First-principles data

Formula	Space group	Case	Theory	Remark	V/N [Å³ per atom]	measured
tetradymite-type Sb2SeTe2	-	-	r2SCAN+rVV10	-	31	volume = 30.32 Å³/atom (302 K, diffraction)
CaIn2O4	Fd-3m	-2.4% biaxial strain in the (001) plane	GGA-PBEsol	-	14	-
HfZrTiTeS5	P1	-	rVV10	-	24	-
Ag3Te2	P-3m1	-	r²SCAN	-	25	-
NaBaLaWO6	F-43m	-	MACE-MPA-0 (machine-learned potential)	-	16	-
ZrVB4	P6/mmm	1 + 1 superlattice	r²SCAN	-	9	-
Pb2HfTiO6	Cm	-	SCAN+rVV10	-	14	-
Hg5S2Se3	R3m	-	r2SCAN+SOC	-	28	-
CsMg2Cd2Bi3	P4mm	-	GGA-PBEsol	-	33	-
Rb2Au6Se3S	Cm	-	r²SCAN	-	29	-
Zr2Au3	P4/nmm	-	HSE12s	-	19	-
Y3Sc3AuSi2	P-62m	-	vdW-DF3-opt2	-	23	-
NbW3	Immm	-	GGA-PBEsol	-	16	-
Sr2Pd	I4/mmm	-	HSE	-	36	-
Li2ClBr	R-3m	-	r²SCAN	-	18	-
Ba2Sn3O8	C2/m	+0.75% biaxial strain parallel to (001)	HSE	-	16	-
In2Ga2As3Sb	P3m1	under 1.5 GPa	SevenNet-0 (machine-learned potential)	-	27	-
CdInPS	R3m	-	PET-OMAD-S (machine-learned potential)	-	25	-
2H-SiGe	-	under 3 GPa	SevenNet-0 (machine-learned potential)	-	21	-
Co2MnAl	P4/mmm	-	GAM	doubtful	12	-
Li4Zn4AsP3	Cm	-	r²SCAN	-	15	-
Ga3PAs2	P3m1	uniaxial [0001] strain of +0.5%	MS2	-	22	-
GaAl4N2P3	I-4m2	+1.6% biaxial strain parallel to (001)	r²SCAN	-	16	-
TiCu2Si	F-43m	-	HSE	-	13	-
HfNb2O7	Pa-3	-	r²SCAN	-	19	-
CoPt4Ni	P4/mmm	uniaxial [100] strain of +1.5%	r²SCAN	-	14	-
ZnCd3S4	P-43m	-	Stillinger-Weber (force field)	-	24	-
Sc2AlN3	I4/mmm	uniaxial [001] strain of +1.5%	GAM	-	11	-
HfSe2I2	C2/m	-	rVV10	-	33	-
Hf4AsGeN2	P-6m2	-	GGA-PBEsol	-	15	-
Li2GaAlO4	I-4	-	PET-MAD-S 1.6 (machine-learned potential)	-	10	-
zincblende gallium antimonide	F-43m	-	DFT-LDA	-	28	-